Simulation summary

Ni12Lu2P7 in P-6, hexagonal, ε_biax = +4.5% in the (0001) plane, all other strains zero by PBEsol → average DOS within approximately ±0.4 eV of the Fermi level 0.598 states/eV per atom, strain energy 60.75 meV atom⁻¹, average of the two in-plane principal stresses (tension taken as positive) 16.17 GPa
simple cubic elemental silicon, (111)-plane biaxial strain: -1% by GFN1-xTB (tight binding) → average volume per atom 17.2 Å3/atom [lab value: unstrained Si (Fd-3m): volume = 20.02 Å³/atom (298 K, diffraction)]
Fe in I4/mmm, -1% biaxial strain in the (001) plane by vdW-DF-C09 → average DOS within approximately ±0.4 eV of the Fermi level 1.234 states/eV per atom, largest on-site spin moment 1.453 Bohr magnetons [lab value: unstrained Fe (γ (fcc), Fm-3m): ordered moment = 0.7 μB (for Fe, approximate, metastable γ-Fe at low temperature)]
VTaC2 in R-3m, +0.5% biaxial strain in the (0001) plane by PBE → out-of-plane strain normal to (0001) -0.299 %
CuNiCo3 in R3m, rhombohedral, +0.8% [0001] uniaxial strain by PBE → average DOS within approximately ±0.2 eV of the Fermi level 0.898 states/eV per atom, spin polarization near E_F -64.74 %, largest on-site spin moment 1.623 Bohr magnetons
Sn3SrBa2O9 in P4/mmm, tetragonal by PBE → crystal density 6.666 g/cm³, average nearest-neighbor distance 2.241 Å, cell parameter a 4.153 Å, length of lattice vector c 12.46 Å, d_avg (Sn site to first-shell neighbours) 2.074 Å
CuAgCl2 in P-4m2, at 2 GPa by MACE-MPA-0 (machine-learned potential) (remark: doubtful: it relaxed to a cell whose proportions differ from the given one's by over 8%; without LO-TO splitting) → highest-frequency Γ mode without LO–TO splitting 225 1/cm
TaFeCa2O6 in P4/mmm, tetragonal by PBE → average DOS within approximately ±0.2 eV of the Fermi level 0.286 states/eV per atom, spin polarization near E_F -48.12 %, largest on-site spin moment 3.052 Bohr magnetons
Ge2Si in I-4m2, tetragonal, (001)-plane biaxial strain: +2% by PBEsol → average volume per atom 22.5 Å3/atom
Li2CaSiO4 in I-42m by PBEsol → cell parameter a 5.024 Å, length of lattice vector c 6.441 Å, crystal density 2.983 g/cm³, average nearest-neighbor distance 1.814 Å, minimum first-shell distance around O 1.648 Å, maximum first-shell bond length around oxygen 1.648 Å [lab value: a = 5.047, c = 6.486 Å (diffraction)]
MoWS3Te in P3m1, trigonal, (0001)-plane biaxial strain: -3% by PBE+D3(BJ) (remark: without LO-TO splitting) → highest-frequency Γ mode without LO–TO splitting 465 1/cm
ZnCd2NiMg2 in F222, orthorhombic, -1% [100] uniaxial strain by r2SCAN → average DOS within approximately ±0.4 eV of the Fermi level 0.300 states/eV per atom, strain energy 0.343 meV atom⁻¹, uniaxial stress (tension positive) -0.638 GPa
scandium trichloride (ScCl3), two-dimensional (2D) nanosheet, with the lattice vectors of FeCl3 by r2SCAN → effective mass of electrons 1.71 m_e
CdZn3S2Se2 in P3m1, at 4 GPa by LDA+U → theoretical band gap 0.61 eV
AlGa3O6 in Cm, monoclinic, (001)-plane biaxial strain: +1% by PBE → maximum first-shell bond length around oxygen 2.113 Å, out-of-plane strain normal to (001) -0.544 %
zirconium disulphide (ZrS2) in P-3m1, trigonal by vdW-DF-C09 → average volume per atom 21.7 Å3/atom